## Ce5Cu2Th2O16 (Fddd, orthorhombic)
r²SCAN+U results
remark: the magnetic order is undecided
net spin moment: 0.00 μB per atom

## Ca3CdTa4O14 (R-3m)
r2SCAN results
bulk modulus B_0: 166 GPa

## Nb2CSe2 (P3m1, trigonal)
r²SCAN+rVV10 results
net spin moment: 0.00 μB per atom

## YAl2 (I4_1/amd, tetragonal), compare: structure
LDA results
LDA equilibrium volume: 21.42 Å³/atom
energy of formation ΔE_f (DFT-LDA): -0.414 eV/atom
lab value: YAl2 (Fd-3m): formation enthalpy -160 kJ/mol (give or take 0.026, at 298 K, by high-temperature Calvet calorimetry)

## Sr4Zn3Al3Si17 (R3c, rhombohedral), (10-10) slab
r2SCAN results
remark: perhaps lowered by a distortion
surface energy σ: 0.87 J m⁻²

## CaYMnNbO6 (Pc, monoclinic)
r2SCAN results
bulk modulus B_0: 155 GPa

## Ag15CuTa15NbO48 (P1, triclinic)
r²SCANh results
atomic volume: 12.0 Å³/atom

## YZr5N8 (I-4), rich: N
r2SCAN results
surface formation energy of the most favourable termination of the easiest face at the N-rich extreme: 1.44 J m⁻²

## Sc6GeSe5 (C2/m, monoclinic), neutral Se vacancy, Se-rich
r2SCAN results
defect formation enthalpy ΔH_f: 4.28 eV

## Sc3Te3Se (I4_132, cubic)
r²SCAN+rVV10 results
computed band gap: 0.00 eV

## BaLa12Sn2TcO24 (R-3, rhombohedral)
r2SCAN results
atomic volume: 17.2 Å³/atom

## CoAlO3 (R3c, rhombohedral), (10-14) slab, no spin
r2SCAN results
remark: may be polar
surface energy σ: 2.62 J m⁻²

## K2Ba5Mg4Mn8As12 (I4/mmm, tetragonal)
HSE06 results
computed smallest valence-to-conduction band separation at the same k-point: 1.10 eV

## NaTh2S3 (R-3m, rhombohedral)
r2SCAN results
atomic volume: 24.0 Å³/atom

## Ta13O33 (C2, monoclinic)
r2SCAN results
formation energy: -3.03 eV/atom

## Zn2SnSiP4 (I-4, tetragonal)
r2SCAN results
atomic volume: 20.7 Å³/atom

## LaAlTeO6 (P-31c, trigonal)
HSE06 results
formation energy: -2.45 eV/atom

## LiSn2As2 (R-3m, rhombohedral)
r²SCAN+rVV10 results
modulus of elasticity in shear: 19 GPa
elastic modulus (E): 49 GPa

## SrBi2O2F4 (I4/mmm)
r²SCAN+rVV10 results
net spin moment: 0.00 μB per atom

## K2BaO2 (P-3m1)
LDA results
modulus of elasticity in shear: 22 GPa
elastic modulus (E): 56 GPa

## 312 MAX phase Zr3SnC2, (10-10) slab
r2SCAN results
vacuum work function: 3.61 eV

## CsLi3Ni10Te2O18 (C2/m, monoclinic)
r²SCAN+U results
modulus of elasticity in shear: 33 GPa
elastic modulus (E): 89 GPa

## ZrIr (P2_1/m, monoclinic), (001) slab
r2SCAN results
vacuum work function: 3.94 eV

## NaHf4B6Bi2 (P-3m1)
r2SCAN results
ρ: 10.57 g/cm³
formation energy ΔE_cp relative to the most competing phases: 108 meV per atom
cohesive energy: 5.98 eV/atom
Fermi-level density of states: 0.25 per eV per atom